Formula & Symmetry & experiment & Method & Net magnetic moment [μB per atom] \\
\hline
iron cobalt boride (FeCoB$_{2}$) & Amm2 & - & DFT-LDA & 0.2 \\
Ni$_{3}$Pd intermetallic & Cmmm & Ni0.75Pd0.25 (alloy, Fm-3m): saturation moment per atom 0.59 μB & GGA-PBE & 0.5 \\